Benchmark for Ruddlesden–Popper K2SrTa2O7

Lattice constant c: calculated: DFT-PBEsol 21.72 Å; hybrid DFT (HSE06) 21.86 Å; DFT (r2SCAN) 21.77 Å | expt.: 21.785 Å (powder X-ray diffraction); 21.706 Å (Ruddlesden-Popper type)